DFT results

| Compound | Space group | System | Theory | Result | expt. |
|---|---|---|---|---|---|
| rubidium copper nickel fluoride Rb4CuNiF8 | No. 140 | - | PBE+U | a 5.977 Å; unit cell dimension c 27.43 Å | - |
| tin lead silicide Sn2PbSi | No. 160 | - | MACE-MPA-0 (machine-learned potential) | E_form 0.2 eV per atom | - |
| cobalt nickel silicide CoNi3Si4 | No. 6 | (010) plane strained biaxially by +3%, remaining dimensions unchanged | optB88-vdW | DOS within ~0.2 eV of E_F 0.285 states/eV per atom | - |
| ordered Na0.75Li0.25S | No. 164 | -1.2% (0001) biaxial strain | PET-MAD-S 1.6+D3(BJ) (machine-learned potential) | average volume per atom 19 Å³/atom | - |
| BaCaTi2O6 | Pmm2 | - | MACE-MPA-0 (machine-learned potential) | E_form -3.2 eV per atom | - |
| rock-salt titanium carbide | No. 225 | - | DFT-PBE | Voigt-Reuss-Hill Poisson ratio ν_VRH 0.209; polycrystalline longitudinal sound velocity 10.06 km/s; aggregate shear-wave velocity V_S 6.103 km/s; Debye temperature from elastic constants 926.7 K; average v_F 5.707 10⁵ m/s | Poisson's ratio = 0.19, longitudinal speed of sound = 10.03 km/s (298 K), transverse speed of sound = 6.1 km/s (ceramic, 96% dense, pulse-echo ultrasonic), Debye temperature = 916 K (single crystal) |
| FePO4 | Cmcm | +2% biaxial strain in the (001) plane, other dimensions held | DFT-PBEsol | maximum local spin moment 3.866 μ_B | FePO4 (Pnma): ordered moment = 4.15 μB (for Fe, at 2 K, by neutron diffraction, on a powder) |
| ordered WSe1.5S0.5 | No. 8 | -3% (100) biaxial strain | PET-OMat-S+D3(BJ) (machine-learned potential) | strain energy 26.56 meV/atom; avg. in-plane stress (+ = tension) -7.704 GPa | - |